Task: estimate the HSE06@PBE result for an atomically thin sheet of Ga2TeSe (R3m) (3-layer slab) (remark: doubtful).
Answer: valence band maximum below the vacuum level 4.80 eV

Q: What does rev-vdW-DF2 give for SnGeSe4 (P2/m) (remark: doubtful: it includes the strain energy of another functional's geometry)?
A: The E_form is -0.23 eV atom⁻¹.

Q: What does PBE+D3(BJ) give for an atomically thin sheet of WMoS4 (Pmma) (1-layer-thick film)?
A: The electron affinity (EA) is 4.03 eV.

Task: estimate the PBE result for alpha-Al2O3 (R-3c).
Answer: highest Γ-point phonon frequency of the simulation cell 719.5 cm^-1

Task: estimate the PBE+D3(BJ) result for NbMoW2Te8 (Pm).
Answer: density of states N(E) averaged over approximately EF ± 0.4 eV 0.325 states/eV per atom and mixing enthalpy with respect to Pm NbW3Te8 and Pm NbMo3Te8 0.503 meV/atom

Q: What does PBE give for Ta2Si (I4/mcm)?
A: The density of states N(E) averaged over approximately EF ± 0.2 eV is 0.553 states/eV per atom.

Q: What does PBE give for a (100)-oriented monoclinic AlNbO4 surface (C2/m) (slab thickness = 17.5 Å)?
A: The E_surf is 1.38 J m⁻².

In experiments on Be3P2 (Ia-3), a = 10.17 Å (cubic, anti-Mn2O3 type).
Q: What does r²SCAN give for anti-bixbyite Be3P2?
A: The cell parameter a is 10.20 Å.

Q: What does PBE give for a (0001)-oriented phenacite-type Ge3N4 surface (slab thickness = 4.7 Å)?
A: The ⟨dNN⟩ is 1.802 Å, the film thickness (nucleus to nucleus) is 3.830 Å and the smallest interatomic separation is 1.744 Å.

Task: estimate the PW91 result for Sn substituting for Ga in CuGaSe2 (P3m1) (on 1 of 9 sublattice sites) (remark: doubtful: it includes the strain energy of another functional's geometry).
Answer: substitution energy E_sub 0.69 eV

Q: What does PBEsol give for Pb substituting for Ga in Ga2Al2GeO8 (C2/m) (on 1 of 4 sublattice sites) (remark: doubtful)?
A: The net spin magnetic moment per cell is 0.287 μB and the largest on-site spin moment is 0.073 μB.

Q: What does rev-vdW-DF2 give for a (10-10)-oriented ZrN surface (P63/mmc) (slab thickness = 11.0 Å) (remark: doubtful: it includes the strain energy of another functional's geometry)?
A: The E_surf is 1.86 J m⁻².

Q: What does LDA give for CoCuAl2 (Cmmm)?
A: The compression modulus is 145 GPa.

Q: What does r²SCAN+rVV10 give for a neutral missing Te atom (site 2 of 4) in W3MoSe4Te4 (Pm) (24-atom supercell, referenced to the pure elements)?
A: The energy of formation is 2.93 eV.

Q: What does r²SCAN+rVV10 give for MoRuNi (C2/m)?
A: The calculated band gap Eg is 0.00 eV.

Q: What does PBE give for Ge3Si5 (Cmm2)?
A: The cell parameter a is 7.880 Å, the b is 7.890 Å and the c is 5.576 Å.

Task: estimate the r²SCAN result for a neutral H interstitial in SiSn (P1) (32-atom cell).
Answer: density of states N(E) averaged over approximately EF ± 0.4 eV 0.115 states/eV per atom

Task: estimate the PBE+D3(BJ) result for a (110)-oriented 3C-SiC surface (7.7 Å slab, dangling bonds saturated with H).
Answer: valence band maximum below the vacuum level 5.11 eV

Experimentally, BaSnO3 (Pm-3m) has a longitudinal speed of sound of 6373 m/s (cubic, ceramic, about 95% dense, ultrasonic pulse-echo), a transverse speed of sound of 3814 m/s (cubic, ceramic, ultrasonic pulse-echo) and a Debye temperature of 522 K (ceramic, from elastic constants, 95% dense, ultrasonic pulse-echo).
Task: estimate the MACE-MPA-0 (machine-learned potential) result for cubic perovskite BaSnO3.
Answer: longitudinal wave velocity of the polycrystalline aggregate 5.944 km/s, polycrystalline transverse sound velocity 3.470 km/s and Debye temperature ΘD from the average sound velocity 468.3 K

Task: estimate the SevenNet-l3i5 (machine-learned potential) result for Ca4Zr4S7O5 (P1).
Answer: compression modulus 61 GPa

Q: What does PBEsol give for a (100)-oriented HfTiN surface (Cmmm) (slab thickness = 6.9 Å)?
A: The E_vac − EF is 3.65 eV.

Experimentally, NaBiS2 (alloy, Fm-3m) has a band gap of 1.4 eV (nanostructure, optical absorption).
Task: estimate the PBE result for a (11-20)-oriented NaBiS2 surface (R-3m) (slab thickness = 4.1 Å).
Answer: calculated lowest direct bandgap 2.501 eV

Q: What does PBEsol give for a (100)-oriented MgZn4SeTe4 surface (Imm2) (slab thickness = 8.7 Å)?
A: The electron affinity (EA) is 3.52 eV.

Q: What does PBE give for a (001) film of Co (about 14 Å thick, with Rh for the outermost Co)?
A: The density of states N(E) averaged over approximately EF ± 0.2 eV is 1.421 states/eV per atom, the spin polarization near the Fermi level is -38.20 % and the largest on-site spin moment is 1.648 μB.

Task: estimate the PBEsol result for B2 IrAl (Pm-3m) (remark: doubtful).
Answer: density of states N(E) averaged over approximately EF ± 0.2 eV 0.233 states/eV per atom

Q: What does PBE give for TaVN2 (P-6)?
A: The volume per atom is 10.4 Å^3/atom.

Q: What does RPBE give for neutral Al on the Pd site (next to 6 Al and 7 Pd) in Pd5Al3 (Pbam) (supercell of 32 atoms)?
A: The density of states N(E) averaged over approximately EF ± 0.4 eV is 0.337 states/eV per atom.

Q: What does optB88-vdW give for a neutral H vacancy in inverse perovskite LiSrH3 (Pm-3m) (40-atom cell)?
A: The net spin magnetic moment per cell is 0.999 μB and the largest on-site spin moment is 0.040 μB.

Task: estimate the rVV10 result for an atomically thin sheet of GeBi2Te4 (R-3m) (1-layer-thick film).
Answer: ⟨dNN⟩ 3.079 Å, vertical distance between the top and bottom atoms 11.21 Å and cell parameter a 4.402 Å

Experimentally, bulk HfNCl (R-3m) has a smallest direct gap of 4.0 eV (powder, optical spectroscopy).
Q: What does optB88-vdW give for an atomically thin sheet of HfNCl (Pmmn) (2-layer slab)?
A: The calculated lowest direct bandgap is 2.340 eV.

Task: estimate the MACE-MPA-0 (machine-learned potential) result for Zn substituting for Ga in LiPtGa2 (Fm-3m) (on 1 of 16 sublattice sites).
Answer: substitution energy E_sub -0.08 eV

Task: estimate the HSE06@PBE result for neutral Hf on the Zr site (site 1 of 2) in HfZr3O8 (Amm2) (supercell of 24 atoms).
Answer: calculated widest band gap in the vicinity of the Fermi level 6.210 eV and calculated electronic gap between occupied and empty levels 6.210 eV